{"formula": "hcp Tc", "sg": "P63/mmc, No. 194", "xc": "vdW-DF3-opt2", "incompressibility [GPa]": 313, "experimental value": "bulk modulus 288 GPa (X-ray diffraction in a diamond anvil cell to 67 GPa)"}
{"formula": "V5Ge3", "sg": "I4/mcm", "xc": "BLYP", "unit-cell parameter a [angstrom]": 9.699, "c [angstrom]": 4.923, "experimental value": "a = 9.566, c = 4.841 Å (polycrystal, powder X-ray diffraction)"}
{"formula": "jalpaite Ag3CuS2", "xc": "r²SCAN+rVV10", "computed band gap [eV]": 0.25, "experimental value": "band gap 1.05 eV (room-temperature tetragonal, powder, 300 K, diffuse reflectance)"}
{"formula": "B20 FeSi", "xc": "MS2", "remark": "without LO-TO splitting", "highest Γ-point phonon frequency [1/cm]": 489, "experimental value": "highest zone-centre phonon 436 cm⁻¹ (cubic B20, Raman scattering)"}
{"formula": "Ca2InNbO6", "sg": "P21/c", "xc": "PBE", "ion-clamped dielectric constant": 4.81}
{"formula": "rock salt SrS", "sg": "Fm-3m, No. 225", "xc": "LDA", "ion-clamped dielectric constant": 4.99, "experimental value": "electronic permittivity 4.36 (rock-salt)"}
{"formula": "trippkeite CuAs2O4", "xc": "r²SCAN+D4", "remark": "the highest of several in any direction; with HSE06's ε∞", "LO(Γ) frequency [1/cm]": 780}
{"formula": "rhombohedral perovskite CsGeCl3", "case": "using the r2SCAN-rVV10 relaxed structure", "xc": "G0W0@r²SCAN", "computed E_g^dir [eV]": 3.38}
{"formula": "MnSiO3 clinopyroxene", "xc": "revPBE", "E_f [eV per atom]": -2.12, "experimental value": "MnSiO3 (rhodonite, P-1): formation enthalpy -1320.9 kJ/mol (298.15 K)"}
{"formula": "fluorite-type LaH2", "sg": "Fm-3m", "xc": "r²SCAN+rVV10", "E_f [eV per atom]": -0.75, "experimental value": "formation enthalpy -190 kJ/mol"}
{"formula": "Na2MnGe2Se6", "sg": "I4/mcm, No. 140", "xc": "vdW-DF3-opt2", "spin moment of manganese [μ_B]": 4.07}
{"formula": "spinel Na2WO4", "xc": "HSE06", "computed band gap [eV]": 6.68}
{"formula": "Na2Ti2As2O", "sg": "I4/mmm", "xc": "r²SCAN+D3", "E_f [eV per atom]": -1.46}
{"formula": "tetragonal WSi2", "xc": "r²SCANh", "G (polycrystalline average) [GPa]": 218, "aggregate Young's modulus [GPa]": 503, "orientation-averaged Poisson's ratio": 0.155, "elastic tensor component C11 [GPa]": 472, "elastic tensor component C12 [GPa]": 121, "elastic tensor component C13 [GPa]": 100, "experimental value": "shear modulus 204 GPa, Young's modulus 438 GPa (tetragonal), Poisson's ratio 0.15 (single crystal, ultrasonic pulse echo at room temperature), C11 442.8 GPa, C12 121.7 GPa, C13 81 GPa"}
{"formula": "LiCa3OsO6", "sg": "R-3c, No. 167", "xc": "PBE+D3", "E_f [eV per atom]": -2.37}
{"formula": "B3 AlAs", "xc": "r²SCAN+D3", "incompressibility [GPa]": 78, "experimental value": "bulk modulus 77 GPa (zincblende)"}
{"formula": "perite (PbBiO2Cl)", "xc": "PBE", "E_f [eV per atom]": -1.27}
{"formula": "Ti2GaN", "sg": "P63/mmc, No. 194", "xc": "HSEsol", "incompressibility [GPa]": 189, "experimental value": "bulk modulus 189 GPa (anvil cell compression)"}
{"formula": "CsLu7Se11", "sg": "Cmce, No. 64", "case": "using the r2SCAN-rVV10 relaxed structure", "xc": "G0W0@r²SCAN, plus r²SCAN's shift by spin-orbit coupling", "computed E_g^dir [eV]": 2.82}
{"formula": "Al", "sg": "Fm-3m", "xc": "RPBE", "unit-cell parameter a [angstrom]": 4.065, "experimental value": "a = 4.05 Å"}
{"formula": "Ba3Tb2P4S16", "sg": "Pbcn, No. 60", "case": "at the r²SCAN equilibrium geometry", "xc": "r²SCAN0", "remark": "4f levels left out", "computed E_g^dir [eV]": 4.34}
{"formula": "akimotoite (MgSiO3)", "sg": "R-3", "xc": "rVV10", "elastic tensor component C33 [GPa]": 338, "elastic tensor component C44 [GPa]": 92.7, "elastic tensor component C66 [GPa]": 138, "experimental value": "C33 382 GPa (ilmenite, single crystal), C44 106 GPa (ilmenite, single crystal), C66 152 GPa (ilmenite, single crystal)"}
{"formula": "CrOCl", "sg": "Pmmn", "xc": "LDA", "E_f [eV per atom]": -1.72, "experimental value": "formation enthalpy -566.47 kJ/mol (298 K)"}
{"formula": "BaGd2ZnO5", "sg": "Pnma, No. 62", "xc": "HSEsol", "computed E_g^dir [eV]": 4.52}
{"formula": "blue vitriol (CuSO4·5H2O)", "xc": "PBE", "E_f [eV per atom]": -1.04, "experimental value": "formation enthalpy -2279.7 kJ/mol for CuSO4(H2O)5, or -1.1251 eV/atom (chalcanthite, 298 K)"}
{"formula": "xenotime TbPO4", "xc": "RPBE", "highest vibrational frequency at Γ including longitudinal-transverse optical splitting [1/cm]": 1113}
{"formula": "ScNi2", "sg": "Fd-3m", "xc": "PBEsol", "E_f [eV per atom]": -0.54, "experimental value": "formation enthalpy -129 kJ/mol (powder, direct synthesis calorimetry)"}
{"formula": "CoBr2", "sg": "P-3m1, No. 164", "xc": "optB88-vdW", "G (polycrystalline average) [GPa]": 11.9, "aggregate Young's modulus [GPa]": 30.9, "orientation-averaged Poisson's ratio": 0.299, "elastic tensor component C11 [GPa]": 62.2, "elastic tensor component C12 [GPa]": 28.0, "elastic tensor component C13 [GPa]": 11.0}
{"formula": "Ag8SnSe6", "sg": "Pmn21", "xc": "HSEsol", "remark": "it relaxed far from the starting structure", "E_f [eV per atom]": -0.23, "experimental value": "formation enthalpy -320.4 kJ/mol (EMF with Ag4RbI5 solid electrolyte)"}
{"formula": "α-BeSO4", "xc": "MS2", "computed band gap [eV]": 7.70}
{"formula": "NaMgF3", "sg": "Pnma, No. 62", "xc": "HSEsol", "E_f [eV per atom]": -3.40, "experimental value": "formation enthalpy -1702 kJ/mol, or -3.527 eV/atom (powder, 298 K, precipitation calorimetry)"}
{"formula": "LiGaS2", "sg": "Pna21", "case": "on the r2SCAN structure", "xc": "DD-r²SCANH with spin-orbit coupling", "computed E_g^dir [eV]": 5.05, "experimental value": "band gap 4.15 eV"}